First-principles data

r2SCAN+rVV10 predicts that orthorhombic Br2Fe2S (Pnma) has a max. atomic moment of 3.18 μ_B, a magnetisation μ0M of 0.00 T and a magnetic energy difference ΔE = E_other − EFM (lowest-energy other order) of -180 meV per magnetic atom.
r²SCAN predicts that orthorhombic BaSb2V2 (Pmm2) has a max. atomic moment of 1.91 μ_B, a magnetisation μ0M of 0.00 T and an absolute spin polarisation at the Fermi level of 0.00 %.
Experiment gives Fe3Ge (Pm-3m) an ordered moment of 2.2 μB (for Fe, magnetization and Mossbauer spectroscopy). Experiment gives Fe3Ge (hexagonal D0_19 (ε), P63/mmc) a saturation moment per atom of 1.65 μB (0 K). r²SCAN predicts that tetragonal Fe3Ge (I4/mmm) has a max. atomic moment of 2.76 μ_B, a magnetisation μ0M of 1.85 T, an absolute spin polarisation at the Fermi level of 17 % and a magnetic energy difference ΔE = E_other − EFM (lowest-energy other order) of 103 meV per magnetic atom.
r²SCAN gives tetragonal CuGe2LaMn (I-4m2) a max. atomic moment of 3.72 μ_B, a magnetisation μ0M of 0.49 T, an absolute spin polarisation at the Fermi level of 34 % and a magnetic energy difference ΔE = E_other − EFM (lowest-energy other order) of 71 meV per magnetic atom.
r²SCAN gives orthorhombic Mn2O8Si3 (P222_1) a max. atomic moment of 3.95 μ_B, a magnetisation μ0M of 0.00 T and a magnetic energy difference ΔE = E_other − EFM (lowest-energy other order) of -224 meV per magnetic atom.
r²SCAN predicts that MgVO2 (Fd-3m) has a max. atomic moment of 2.11 μ_B, a magnetisation μ0M of 0.00 T and a magnetic energy difference ΔE = E_other − EFM (lowest-energy other order) of -315 meV per magnetic atom.
r²SCAN gives orthorhombic O7RuY3 (C222_1) a max. atomic moment of 1.56 μ_B, a magnetisation μ0M of 0.00 T and a magnetic energy difference ΔE = E_other − EFM (lowest-energy other order) of -15 meV per magnetic atom.
r²SCAN predicts that orthorhombic Co2IrMn (Pmmm) has a max. atomic moment of 3.53 μ_B, a magnetisation μ0M of 0.95 T, an absolute spin polarisation at the Fermi level of 47 % and a magnetic energy difference ΔE = E_other − EFM (lowest-energy other order) of -128 meV per magnetic atom.
r²SCAN gives monoclinic CrMoN4Y (P2/m) (remark: the magnetic order is undecided) a max. atomic moment of 1.95 μ_B, a magnetisation μ0M of 0.35 T, an absolute spin polarisation at the Fermi level of 65 % and a magnetic energy difference ΔE = E_other − EFM (lowest-energy other order) of 1 meV per magnetic atom.
r2SCAN+U predicts that monoclinic Ni2O4Zr (P2/c) (remark: the magnetic order is undecided) has a max. atomic moment of 1.66 μ_B, a magnetisation μ0M of 0.12 T and a magnetic energy difference ΔE = E_other − EFM (lowest-energy other order) of -88 meV per magnetic atom.
r²SCAN predicts that hexagonal Mn3NiZr2 (P6_3/mmc) has a max. atomic moment of 3.29 μ_B, a magnetisation μ0M of 0.94 T, an absolute spin polarisation at the Fermi level of 51 % and a magnetic energy difference ΔE = E_other − EFM (lowest-energy other order) of 22 meV per magnetic atom.
r2SCAN+U gives monoclinic AgF14Fe4 (P2_1/m) a max. atomic moment of 4.07 μ_B, a magnetisation μ0M of 0.00 T and a magnetic energy difference ΔE = E_other − EFM (lowest-energy other order) of -123 meV per magnetic atom.
r²SCAN gives rhombohedral BaLa3O3 (R3m) a max. atomic moment of 0.22 μ_B, a magnetisation μ0M of 0.10 T and an absolute spin polarisation at the Fermi level of 12 %.
r²SCAN gives tetragonal Ga3Mn5NiV3 (I-4m2) a max. atomic moment of 3.33 μ_B, a magnetisation μ0M of 0.72 T and an absolute spin polarisation at the Fermi level of 11 %.
r²SCAN gives rhombohedral Al3La2V (R-3m) a max. atomic moment of 2.64 μ_B, a magnetisation μ0M of 0.00 T, an absolute spin polarisation at the Fermi level of 0.00 % and a magnetic energy difference ΔE = E_other − EFM (lowest-energy other order) of -247.2 meV per magnetic atom.
r2SCAN+rVV10 predicts that triclinic GeS7V2 (P1) (remark: the magnetic order is undecided) has a max. atomic moment of 0.94 μ_B, a magnetisation μ0M of 0.10 T, an absolute spin polarisation at the Fermi level of 10 % and a magnetic energy difference ΔE = E_other − EFM (lowest-energy other order) of 0.0 meV per magnetic atom.
r²SCAN predicts that monoclinic CoGe2Mn (P2_1) has a max. atomic moment of 2.74 μ_B, a magnetisation μ0M of 0.00 T, an absolute spin polarisation at the Fermi level of 0.00 % and a magnetic energy difference ΔE = E_other − EFM (lowest-energy other order) of -17 meV per magnetic atom.
r²SCAN gives tetragonal Li2MgNiO4 (I4/mmm) a max. atomic moment of 0.85 μ_B, a magnetisation μ0M of 0.00 T, an absolute spin polarisation at the Fermi level of 0.00 % and a magnetic energy difference ΔE = E_other − EFM (lowest-energy other order) of -16.7 meV per magnetic atom.
r2SCAN+rVV10 gives hexagonal Mo2Te3 (P6_3/mcm) a max. atomic moment of 1.81 μ_B, a magnetisation μ0M of 0.00 T, an absolute spin polarisation at the Fermi level of 0.00 % and a magnetic energy difference ΔE = E_other − EFM (lowest-energy other order) of -75 meV per magnetic atom.
r²SCAN gives monoclinic Al2FeGe (P2_1/c) a max. atomic moment of 0.42 μ_B, a magnetisation μ0M of 0.00 T and a magnetic energy difference ΔE = E_other − EFM (lowest-energy other order) of -2.6 meV per magnetic atom.
r²SCAN gives rhombohedral Co3Pd12Sc2Ti3 (R-3m) (remark: the magnetic order is undecided) a max. atomic moment of 1.69 μ_B, a magnetisation μ0M of 0.14 T, an absolute spin polarisation at the Fermi level of 47 % and a magnetic energy difference ΔE = E_other − EFM (lowest-energy other order) of 1.9 meV per magnetic atom.
r2SCAN+U predicts that monoclinic Li3Mn9O16 (C2) (remark: the magnetic order is undecided) has a max. atomic moment of 3.93 μ_B, a magnetisation μ0M of 0.97 T, an absolute spin polarisation at the Fermi level of 100 % and a magnetic energy difference ΔE = E_other − EFM (lowest-energy other order) of -1 meV per magnetic atom.
r²SCAN gives monoclinic Cu2FNbO4 (P2_1/c) a max. atomic moment of 0.62 μ_B, a magnetisation μ0M of 0.00 T and a magnetic energy difference ΔE = E_other − EFM (lowest-energy other order) of -27 meV per magnetic atom.
r²SCAN gives cubic C3Co3GeLa4 (Pm-3n) a max. atomic moment of 1.46 μ_B, a magnetisation μ0M of 0.00 T, an absolute spin polarisation at the Fermi level of 0.00 % and a magnetic energy difference ΔE = E_other − EFM (lowest-energy other order) of -107 meV per magnetic atom.
r²SCAN predicts that monoclinic BCrO5V (C2/c) has a max. atomic moment of 2.27 μ_B, a magnetisation μ0M of 0.30 T and a magnetic energy difference ΔE = E_other − EFM (lowest-energy other order) of 6 meV per magnetic atom.
r2SCAN+U+rVV10 gives monoclinic BiF6Mn (P2_1) (remark: the magnetic order is undecided) a max. atomic moment of 3.26 μ_B, a magnetisation μ0M of 0.45 T and a magnetic energy difference ΔE = E_other − EFM (lowest-energy other order) of 0.0 meV per magnetic atom.
r2SCAN+rVV10 predicts that monoclinic AlS3SeV (P2_1/m) (remark: the magnetic order is undecided) has a max. atomic moment of 1.36 μ_B, a magnetisation μ0M of 0.13 T, an absolute spin polarisation at the Fermi level of 73 % and a magnetic energy difference ΔE = E_other − EFM (lowest-energy other order) of 0.0 meV per magnetic atom.
r²SCAN predicts that monoclinic Co2CuGe3 (P2_1/c) has a max. atomic moment of 0.99 μ_B, a magnetisation μ0M of 0.00 T and an absolute spin polarisation at the Fermi level of 0.00 %.
r²SCAN gives ReN2 (Pa-3) a max. atomic moment of 1.51 μ_B, a magnetisation μ0M of 0.00 T and a magnetic energy difference ΔE = E_other − EFM (lowest-energy other order) of -21 meV per magnetic atom.
r2SCAN+rVV10 gives monoclinic CoGaSb2 (Cm) a max. atomic moment of 1.11 μ_B, a magnetisation μ0M of 0.00 T, an absolute spin polarisation at the Fermi level of 0.00 % and a magnetic energy difference ΔE = E_other − EFM (lowest-energy other order) of -9 meV per magnetic atom.
r²SCAN predicts that hexagonal Ba3La2Sb4 (P6_3/mcm) (remark: the magnetic order is undecided) has a max. atomic moment of 0.24 μ_B, a magnetisation μ0M of 0.02 T, an absolute spin polarisation at the Fermi level of 8 % and a magnetic energy difference ΔE = E_other − EFM (lowest-energy other order) of 3 meV per magnetic atom.
r²SCAN gives cubic CMn3Ti3 (Fd-3m) a max. atomic moment of 3.02 μ_B, a magnetisation μ0M of 0.24 T and an absolute spin polarisation at the Fermi level of 42 %.